Within DFT (r2SCAN), C3 Nb5 S6 Ta1 (space group No. 8) (remark: doubtful: it includes the strain energy of another functional's geometry) is found to have a ΔH_f of -1.07 eV/atom. In5H9 (space group I4mm) was studied in rev-vdW-DF2, where its ΔH_f equals 0.42 eV/atom. Within mBEEF, Pb3 Se2 Sn1 Te2 (space group No. 123) (remark: doubtful: it includes the strain energy of another functional's geometry) is found to have a ΔH_f of -0.40 eV/atom. Within DFT (PBEsol), Li2 Pb1 Sn1 (space group No. 216) is found to have a ΔH_f of -0.20 eV/atom. Within PET-OMat-S (machine-learned potential), Co1 Pd3 (space group No. 129) is found to have a ΔH_f of 0.01 eV/atom. Within SevenNet-l3i5 (machine-learned potential), Co1 W5 (space group No. 65) is found to have a ΔH_f of 0.10 eV/atom. MgTaPdAu (space group P4mm) was studied in DFT (r2SCAN), where its ΔH_f equals -0.37 eV/atom. Within SevenNet-l3i5 (machine-learned potential), Ti5RuFe4 (space group P4/mmm) is found to have a ΔH_f of -0.53 eV/atom. Nb1 Ta2 Te8 W1 (space group No. 25) was studied in r²SCAN+rVV10, where its ΔH_f equals -0.34 eV/atom. Ba2 Hg1 Pt3 Sn4 (space group No. 115) was studied in r²SCAN+D3(BJ)+SOC, where its ΔH_f equals -0.75 eV/atom. Cd3 I3 Sb1 (space group No. 6) was studied in DFT (r2SCAN), where its ΔH_f equals -0.61 eV/atom. Within DFT (r2SCAN), Mn1 Se4 Te1 Zn4 (space group No. 82) is found to have a ΔH_f of -0.80 eV/atom. Ni1 Pd1 Si2 Zr1 (space group No. 119) was studied in TM, where its ΔH_f equals -0.87 eV/atom. Al3 Pt5 (space group No. 55) was studied in BEEF-vdW, where its ΔH_f equals -0.89 eV/atom. When it is measured, the formation enthalpy is -0.9121 eV/atom (quoted from the de Boer and Pretorius compilations). Within N12, Nb2 Re1 Se8 W1 (space group No. 25) (remark: doubtful: it includes the strain energy of another functional's geometry) is found to have a ΔH_f of -0.63 eV/atom. Mn2PtCu8 (space group C2/m) was studied in PET-OMat-S (machine-learned potential) (remark: not the ground state), where its ΔH_f equals 0.01 eV/atom. Pt1 S1 Si1 (space group No. 29) was studied in DFT (LDA) (remark: doubtful: it includes the strain energy of another functional's geometry), where its ΔH_f equals -0.88 eV/atom. Ca1 Cl6 Si1 (space group No. 148) was studied in PET-MAD-S 1.6 (machine-learned potential), where its ΔH_f equals -1.71 eV/atom. Within DFT (PBEsol), F2 I4 Na2 Pb1 (space group No. 139) is found to have a ΔH_f of -1.22 eV/atom. Within DFT (PBEsol), Mn2O3 (space group R-3c) is found to have a ΔH_f of -1.70 eV/atom. When Mn2O3 (phase not stated) is measured, the formation enthalpy is -959.8 kJ/mol (298 K). H4 Ni1 Sr2 (space group No. 139) was studied in SevenNet-l3i5+D3(BJ) (machine-learned potential), where its ΔH_f equals -0.34 eV/atom. Within DFT (PBEsol), Ba1 Pd2 Si1 (space group No. 194) is found to have a ΔH_f of -0.69 eV/atom. Rh1 Ti7 (space group No. 225) was studied in LAK (remark: doubtful: it includes the strain energy of another functional's geometry), where its ΔH_f equals -0.01 eV/atom. Within MS2, Au2CdSiS3Te (space group Cm) (remark: doubtful: it includes the strain energy of another functional's geometry) is found to have a ΔH_f of -0.18 eV/atom. Mg2Zn3S5 (space group I-4m2) was studied in PET-OMAD-S (machine-learned potential), where its ΔH_f equals -1.05 eV/atom. Within PET-MAD-S 1.6 (machine-learned potential), Mg5BeS3Se3 (space group P3m1) is found to have a ΔH_f of -1.45 eV/atom. Within RPA@r²SCAN, Au1 In1 Sb1 (space group No. 107) is found to have a ΔH_f of 0.07 eV/atom. Within PET-OMat-S (machine-learned potential), Sc4SSeTe4 (space group R3m) (remark: doubtful: it includes the strain energy of another functional's geometry) is found to have a ΔH_f of -1.34 eV/atom. Within MACE-MPA-0 (machine-learned potential), LuSe (space group P63/mmc) is found to have a ΔH_f of -1.59 eV/atom. Within MACE-MPA-0 (machine-learned potential), Ba1 C1 La1 (space group No. 129) is found to have a ΔH_f of 0.19 eV/atom. Ge2 Hf2 Ni4 Si2 Zr1 (space group No. 71) was studied in BEEF-vdW, where its ΔH_f equals -0.78 eV/atom. C12H4I4Te2S4 (space group P-1) was studied in HSE06+D3(BJ), where its ΔH_f equals 0.25 eV/atom.